With DFT-PBE, we obtain for hexagonal Ni5Sc (space group No. 191) (-1.6% uniaxial strain along [0001]) a lattice constant a of 4.766 Å, a lattice constant c of 3.901 Å, a density of 7.325 g/cm³, a mean distance to the nearest neighbour of 2.446 Å, a shortest distance from Sc to its first shell of neighbours of 2.751 Å and a longest distance from Sc to its first shell of neighbours of 3.079 Å. When unstrained Ni5Sc (P6/mmm) is measured, a = 4.69, c = 3.887 Å (diffraction).
Calculations on 2H-molybdenum ditelluride (space group No. 194) with DFT (LDA) yield a shear modulus (Hill average) of 36.17 GPa, a Young's modulus (Hill average) of 86.39 GPa, an elastic constant C11 of 136.2 GPa, an elastic constant C12 of 32.10 GPa and an elastic constant C13 of 17.12 GPa.
Calculations on Ba2Mn2Sb3Bi (space group I4mm) (-3% biaxial strain in the (001) plane) with DFT-PBE yield a calculated band gap of 0.0 eV.
Calculations on Li2HfO3 (space group C2/m) (+1% biaxial strain in the (001) plane) with DFT-PBE yield a calculated smallest direct gap of 4.534 eV.
With PBEsol+U, we obtain for CaPbHfTiO6 (space group P-42c) a calculated band gap of 2.9 eV.
Calculations on tetragonal YSiGeNbO8 (space group No. 119) with SevenNet-l3i5 (machine-learned potential) yield a volume of 12 Å³ per atom.
Calculations on Sr2HfTiO6 (space group P4mm) (+4.5% biaxial strain in the (001) plane, other dimensions held) with DFT-PBEsol yield a mean distance to the nearest neighbour of 2.115 Å, a shortest distance from Sr to its first shell of neighbours of 2.701 Å and a longest distance from Sr to its first shell of neighbours of 3.147 Å.
With DFT-r2SCAN, we obtain for monoclinic V3Nb2Ta2N7 (space group No. 12) a volume of 10 Å³ per atom.
With rigid-ion Morse (force field), we obtain for ZrGeO4 (space group I-4m2) (remark: doubtful: it relaxed to a cell whose proportions differ from the given one's by over 8%) a volume of 12 Å³ per atom. Experiment gives ZrGeO4 (I41/a) a volume of 10.41 Å³/atom (diffraction).
Calculations on cubic Pt2Si (diplatinum silicide) (space group No. 225) with DFT-PBE yield a density of states within about 0.2 eV of the Fermi level of 0.578 states/eV per atom and a mean Fermi velocity of 5.063 10⁵ m/s.
Calculations on cubic PbHfSr2O6 (space group No. 225) with DFT-PBEsol yield a formation energy of -2.6 eV per atom.
With DFT-r2SCAN, we obtain for orthorhombic B3N2P (space group No. 44) (+0.8% uniaxial strain along [100]) a longest distance from N to its first shell of neighbours of 1.677 Å and a mean transverse strain of -0.086 %.
Calculations on rhombohedral ordered In0.75Al0.25As (space group No. 160) with TPSS yield a calculated smallest direct gap of 0.233 eV.
With DFT-PBE, we obtain for a nanosheet of VHfSe2Te2 (-2% uniaxial strain along a shortest lattice vector) (remark: doubtful) a work function of 5.1 eV.
With SevenNet-0 (machine-learned potential), we obtain for Cu3Ga2AlO6 (space group C2/m) a lowest optical phonon at the zone centre (negative if imaginary) of 62.99 cm⁻¹.
Calculations on orthorhombic V2CdN2O10 (space group No. 43) with PBE+U yield a largest spin moment on one atom of 1.080 μB.
With Stillinger-Weber (force field), we obtain for ZnTe (space group P6422) (remark: doubtful: it relaxed to a cell whose proportions differ from the given one's by over 8%) a shear modulus (Hill average) of 16.69 GPa, a Young's modulus (Hill average) of 46.16 GPa, an energy relative to the zinc blende structure of 359.9 meV/atom, a Poisson's ratio (Hill average) of 0.383, a longitudinal speed of sound in a polycrystal of 3.831 km/s and a transverse speed of sound in a polycrystal of 1.671 km/s. Experimentally, ZnTe (F-43m) has a shear modulus of 23 GPa (polycrystal, 298 K), a Young's modulus of 61.1 GPa, a Poisson's ratio of 0.3 (isotropic average of measured elastic constants) and a longitudinal speed of sound of 3.8 km/s (298 K).
With DFT-r2SCAN, we obtain for wurtzite cadmium selenide (remark: without LO-TO splitting) a highest zone-center phonon frequency of 184 cm⁻¹.
With DFT-r2SCAN, we obtain for trigonal ordered Ga0.5Al0.5N (space group No. 156) a volume of 11 Å³ per atom.
With DFT-PBE, we obtain for rhombohedral ScInO3 (space group No. 161) a static dielectric constant of 18.
With DFT-PBE, we obtain for tetragonal TiTa2C2Si (space group No. 107) a calculated band gap of 0.0 eV.
Calculations on tetragonal AuBr (gold monobromide) (space group No. 138) with PBE+D3(BJ) yield a hole mass (harmonic mean over directions) of 0.690 m_e.
Calculations on t-tellurium with SevenNet-l3i5+D3(BJ) (machine-learned potential) (remark: without LO-TO splitting) yield a highest zone-center phonon frequency of 104 cm⁻¹. Measurements on Te (P3121) find a highest zone-centre phonon of 141 cm⁻¹ (Raman at room temperature).
Calculations on HfSi3C2Ge2 (space group P3m1) with DFT-PBEsol yield a density of 6.108 g/cm³, a mean distance to the nearest neighbour of 2.131 Å, a lattice constant a of 3.110 Å, a lattice constant c of 14.02 Å and a mean distance from the Hf site to its 10 nearest neighbours of 2.981 Å.